Simulation summary

With r2SCAN, we obtain for CaLaIr4As4 (P4/mmm) (biaxial ε∥ = +3%, (001) plane) a lattice constant a of 4.165 Å, a lattice constant c of 11.40 Å, a density of 10.47 g/cm³, a mean distance to the nearest neighbour of 2.643 Å, a shortest distance from Ca to its first shell of neighbours of 3.293 Å and a longest distance from Ca to its first shell of neighbours of 3.493 Å.
With PBEsol, we obtain for ScMn3S4 (R-3m) a lattice constant a of 7.159 Å, a lattice constant c of 8.817 Å, a density of 4.303 g/cm³ and a mean distance to the nearest neighbour of 2.536 Å.
Calculations on SrCuSeF (P4/nmm) (-0.75% biaxial strain in the (001) plane) with r2SCAN yield a lattice constant a of 4.024 Å, a lattice constant c of 8.925 Å, a density of 5.726 g/cm³, a mean distance to the nearest neighbour of 2.492 Å, a shortest distance from Cu to its first shell of neighbours of 2.511 Å and a longest distance from Cu to its first shell of neighbours of 2.511 Å. In experiments on unstrained SrCuSeF (P4/nmm), a = 4.063, c = 8.842 Å (diffraction).
With r2SCAN, we obtain for BaAl2Zr2O8 (P-3) a lattice constant a of 5.692 Å, a lattice constant c of 8.223 Å, a density of 3.611 g/cm³ and a mean distance to the nearest neighbour of 1.856 Å.
With r2SCAN, we obtain for Pd5CuCd4 (P4/mmm) (uniaxially strained by +4.5% along [110]) a lattice constant a of 3.146 Å, a lattice constant c of 16.63 Å, a density of 10.55 g/cm³, a mean distance to the nearest neighbour of 2.736 Å, a shortest distance from Pd to its first shell of neighbours of 2.606 Å and a longest distance from Pd to its first shell of neighbours of 3.146 Å.
Calculations on Ta2Mo2CN3 (P3m1) (uniaxially strained by +0.5% along [0001]) with r2SCAN yield a lattice constant a of 2.906 Å, a lattice constant c of 11.59 Å, a density of 11.90 g/cm³, a mean distance to the nearest neighbour of 2.199 Å, a shortest distance from C to its first shell of neighbours of 2.177 Å and a longest distance from C to its first shell of neighbours of 2.241 Å.
Calculations on ZnGa2SiO6 (P-6m2) (at 2 GPa) with r2SCAN+D3(BJ) yield a lattice constant a of 3.121 Å, a lattice constant c of 12.04 Å, a density of 5.380 g/cm³, a mean distance to the nearest neighbour of 1.806 Å, a shortest distance from Zn to its first shell of neighbours of 1.802 Å and a longest distance from Zn to its first shell of neighbours of 1.802 Å.
With r2SCAN+D3(BJ), we obtain for SnH2F2 (C2/c) (external pressure of 2 GPa) (remark: doubtful) a lattice constant a of 8.109 Å, a lattice constant b of 3.962 Å, a lattice constant c of 6.859 Å, a density of 4.987 g/cm³ and a change in volume of -14.67 %.
With r2SCAN, we obtain for RuIr3O8 (Immm) a lattice constant a of 6.324 Å, a lattice constant b of 6.364 Å, a lattice constant c of 6.367 Å, a density of 10.44 g/cm³ and a mean distance to the nearest neighbour of 1.961 Å.
Calculations on ZrSn3S7Te (P3m1) (uniaxially strained by +0.8% along [1-100]) with r2SCAN+rVV10 yield a lattice constant a of 3.732 Å, a lattice constant c of 24.27 Å, a density of 4.557 g/cm³, a mean distance to the nearest neighbour of 2.608 Å, a shortest distance from Sn to its first shell of neighbours of 2.581 Å and a longest distance from Sn to its first shell of neighbours of 2.606 Å.
With r2SCAN, we obtain for PbAg2GeO4 (I222) a lattice constant a of 5.946 Å, a lattice constant b of 6.036 Å, a lattice constant c of 6.614 Å, a density of 7.830 g/cm³ and a mean distance to the nearest neighbour of 2.008 Å.
With PBEsol, we obtain for AgFe2SbTe4 (Aem2) (-2.4% biaxial strain in the (001) plane) a lattice constant a of 8.496 Å, a lattice constant b of 8.569 Å, a lattice constant c of 12.57 Å, a density of 6.182 g/cm³, a mean distance to the nearest neighbour of 2.567 Å and a shortest distance from Fe to its first shell of neighbours of 2.491 Å.
With HSE06, we obtain for InGa3BP5 (R3m) (biaxial ε∥ = -0.75%, (11-20) plane) a lattice constant a of 3.777 Å, a lattice constant c of 46.69 Å, a density of 4.204 g/cm³, a mean distance to the nearest neighbour of 2.253 Å, a shortest distance from P to its first shell of neighbours of 1.946 Å and a longest distance from P to its first shell of neighbours of 2.511 Å.
Calculations on CeRhIn (P-62m) (biaxial ε∥ = -0.75%, (0001) plane) with r2SCAN yield a lattice constant a of 7.519 Å, a lattice constant c of 3.982 Å, a density of 9.144 g/cm³, a mean distance to the nearest neighbour of 2.862 Å, a shortest distance from Rh to its first shell of neighbours of 2.742 Å and a longest distance from Rh to its first shell of neighbours of 3.017 Å. As measured, unstrained CeRhIn (Fe2P type, P-62m) has a = 7.547, c = 4.05 Å.
With r2SCAN+D3(BJ), we obtain for Ti3Se4Te2 (P3m1) (at 3 GPa) a lattice constant a of 3.509 Å, a lattice constant c of 19.21 Å, a density of 5.795 g/cm³, a mean distance to the nearest neighbour of 2.617 Å and a mean distance from the Ti site to its 6 nearest neighbours of 2.618 Å.
With HSE06, we obtain for stannite Cu2CdSnS4 (uniaxially strained by +0.5% along [110]) a lattice constant a of 5.632 Å, a lattice constant c of 10.88 Å, a density of 4.683 g/cm³, a mean distance to the nearest neighbour of 2.379 Å, a shortest distance from Sn to its first shell of neighbours of 2.416 Å and a longest distance from Sn to its first shell of neighbours of 2.417 Å. Experimentally, unstrained Cu2CdSnS4 (tetragonal, I-42m) has a = 5.586 Å and a density of 4.766 g/cm³ (X-ray density).
With r2SCAN, we obtain for WMo3VC5 (Amm2) a lattice constant a of 2.803 Å, a lattice constant b of 2.901 Å, a lattice constant c of 25.04 Å, a density of 9.504 g/cm³, a mean distance to the nearest neighbour of 2.174 Å and a shortest distance from W to its first shell of neighbours of 2.186 Å.
With r2SCAN, we obtain for Ti3ZrBi2P2 (P-6m2) (external pressure of 5 GPa) a lattice constant a of 3.672 Å, a lattice constant c of 25.77 Å, a density of 7.889 g/cm³, a mean distance to the nearest neighbour of 2.563 Å, a shortest distance from Bi to its first shell of neighbours of 2.866 Å and a longest distance from Bi to its first shell of neighbours of 2.979 Å.
With HSE06, we obtain for RbCdInI4Br2 (C2) (biaxial ε∥ = +0.75%, (001) plane) a lattice constant a of 7.378 Å, a lattice constant b of 13.28 Å, a lattice constant c of 8.021 Å, a density of 4.154 g/cm³, a mean distance to the nearest neighbour of 2.905 Å and a shortest distance from I to its first shell of neighbours of 2.917 Å.
Calculations on Zn3SnHg2S6 (P1) with HSE06 yield a lattice constant a of 6.724 Å, a lattice constant b of 6.975 Å, a lattice constant c of 6.995 Å, a density of 5.297 g/cm³, a mean distance to the nearest neighbour of 2.416 Å and a shortest distance from Sn to its first shell of neighbours of 2.711 Å.
With r2SCAN, we obtain for Ag3HfF7 (Cm) (uniaxially strained by +2.4% along [100]) a lattice constant a of 7.899 Å, a lattice constant b of 7.409 Å, a lattice constant c of 6.269 Å, a density of 6.700 g/cm³, a mean distance to the nearest neighbour of 2.132 Å and a shortest distance from Ag to its first shell of neighbours of 2.318 Å.
With r2SCAN, we obtain for a nanosheet of InSe a lattice constant a of 4.036 Å, a mean distance to the nearest neighbour of 2.651 Å, a height between the outermost atoms of 5.329 Å, a shortest distance from In to its first shell of neighbours of 2.651 Å and a longest distance from In to its first shell of neighbours of 2.797 Å.
With r2SCAN, we obtain for CuScSeTe (R3m) (uniaxially strained by -4.5% along [11-20]) a lattice constant a of 4.362 Å, a lattice constant c of 20.16 Å, a density of 4.891 g/cm³, a mean distance to the nearest neighbour of 2.562 Å, a shortest distance from Se to its first shell of neighbours of 2.536 Å and a longest distance from Se to its first shell of neighbours of 2.644 Å.
Calculations on Rh3Ni2 (R-3m) with r2SCAN yield a lattice constant a of 2.642 Å, a lattice constant c of 31.60 Å, a density of 11.11 g/cm³ and a mean distance to the nearest neighbour of 2.542 Å.
With rVV10, we obtain for C52H46O4 (P-1) (external pressure of 3 GPa) a lattice constant a of 8.239 Å, a lattice constant b of 8.834 Å, a lattice constant c of 11.33 Å, a density of 1.500 g/cm³, a mean distance to the nearest neighbour of 1.134 Å and a shortest distance from H to its first shell of neighbours of 0.998 Å. In the lab, C52H46O4 (P-1) shows a = 8.924, b = 9.155, c = 11.963 Å (single crystal, 100 K, single-crystal X-ray diffraction, on the paper's own axes).
With rVV10, we obtain for Sr3In2O4Te2 (R-3m) (at 1.5 GPa) a lattice constant a of 3.645 Å, a lattice constant c of 58.10 Å, a density of 6.049 g/cm³, a mean distance to the nearest neighbour of 2.677 Å, a shortest distance from Sr to its first shell of neighbours of 2.541 Å and a longest distance from Sr to its first shell of neighbours of 2.582 Å.
With r2SCAN, we obtain for TaNb10 (C2/m) (biaxial ε∥ = +1.5%, (001) plane) a lattice constant a of 17.07 Å, a lattice constant b of 3.345 Å, a lattice constant c of 7.188 Å, a density of 9.248 g/cm³, a mean distance to the nearest neighbour of 2.818 Å and a shortest distance from Nb to its first shell of neighbours of 2.809 Å.
Calculations on VRh8 (I4/mmm) with r2SCAN yield a lattice constant a of 8.050 Å, a lattice constant c of 3.779 Å, a density of 11.86 g/cm³, a mean distance to the nearest neighbour of 2.633 Å, a shortest distance from V to its first shell of neighbours of 2.639 Å and a longest distance from V to its first shell of neighbours of 2.658 Å.
Calculations on YNi4GaAl2 (R-3m) with r2SCAN yield a lattice constant a of 4.020 Å, a lattice constant c of 24.56 Å, a density of 6.484 g/cm³ and a mean distance to the nearest neighbour of 2.442 Å.
With r2SCAN, we obtain for Hf2ZrCo9 (R-3m) a lattice constant a of 4.721 Å, a lattice constant c of 23.35 Å, a density of 10.82 g/cm³ and a mean distance to the nearest neighbour of 2.444 Å.
Calculations on WMoSSe3 (Pm) (-1.6% uniaxial strain along [010]) with r2SCAN+D3(BJ) yield a lattice constant a of 5.677 Å, a lattice constant b of 3.215 Å, a lattice constant c of 12.93 Å, a density of 7.720 g/cm³, a mean distance to the nearest neighbour of 2.460 Å and a shortest distance from Mo to its first shell of neighbours of 2.401 Å.
With rVV10, we obtain for NiCO5 (P1) (↑↑ spin arrangement) a lattice constant a of 3.158 Å, a lattice constant b of 4.478 Å, a lattice constant c of 5.627 Å, a density of 3.216 g/cm³ and a mean distance to the nearest neighbour of 1.373 Å.